In the lab, CsGaSe3 (P21/c) shows an optical gap of 2.17 eV (at an unstated temperature, by diffuse reflectance, on a powder). Within r2SCAN+rVV10, CsGaSe₃ [P2₁/c] (spin-unpolarized) is found to have a theoretical least direct gap of 2.14 eV.
Within HSEsol, Al₂TeS₂ [R3m] is found to have a theoretical least direct gap of 2.90 eV, a density of 3.61 g/cm³ and an energy above competing phases of 120 meV/atom.
Cs₂HfF₆ [P3̄m1] was studied in hybrid DFT (HSE06), where its theoretical least direct gap equals 9.68 eV.
Within hybrid DFT (HSE06), MgBeSe₂ [I4̄2d] is found to have a theoretical least direct gap of 3.65 eV, a density of 3.72 g/cm³ and an energy above competing phases of 45 meV/atom.
Within hybrid DFT (HSE06), Zn(OH)₂ [Cm] is found to have a theoretical least direct gap of 4.17 eV.
When RbCl (Fm-3m) is measured, the band gap is 8.3 eV. rock-salt RbCl [Fm-3m] was studied in r2SCAN+rVV10, where its theoretical least direct gap equals 5.53 eV.
In the lab, K3As (hexagonal, P63/mmc) shows a density of 2.14 g/cm³ (calculated from crystal structure). Within hybrid DFT (HSE06), K₃As [P6/mmm] is found to have a theoretical least direct gap of 0.24 eV and a density of 1.59 g/cm³.
Experimentally, LiClO4 (Pnma) has a density of 2.43 g/cm³ (298 K). LiClO₄ [Pnma] was studied in r2SCAN0, where its theoretical least direct gap equals 9.97 eV, its density equals 2.54 g/cm³ and its energy above competing phases equals 96 meV/atom.
In experiments on LaZnAsO (P4/nmm), the band gap is 1.5 eV (tetragonal ZrCuSiAs-type, quoted from earlier work). Within hybrid DFT (HSE06), ZrCuSiAs-type LaZnAsO is found to have a theoretical least direct gap of 1.31 eV.
RbWSbO6 [Ima2] was studied in hybrid DFT (HSE06), where its theoretical least direct gap equals 4.65 eV.
LiPbBr₃ [R3c] was studied in r2SCAN+rVV10, where its theoretical least direct gap equals 3.88 eV.
Within DFT (r2SCAN), HSiBO₃ [R3] is found to have a theoretical least direct gap of 7.41 eV.
Within hybrid DFT (HSE06), BaCa₂P₂ [I4/mmm] is found to have a theoretical least direct gap of 1.11 eV.
Tl₄TiSe₄ [P2₁/c] was studied in hybrid DFT (HSE06), where its theoretical least direct gap equals 2.66 eV.
Ba₈Ta₃V₃O₂₃ [R3m] was studied in hybrid DFT (HSE06), where its theoretical least direct gap equals 4.21 eV.
Within hybrid DFT (HSE06), K₂NiP₂ [Pnma] is found to have a theoretical least direct gap of 2.25 eV.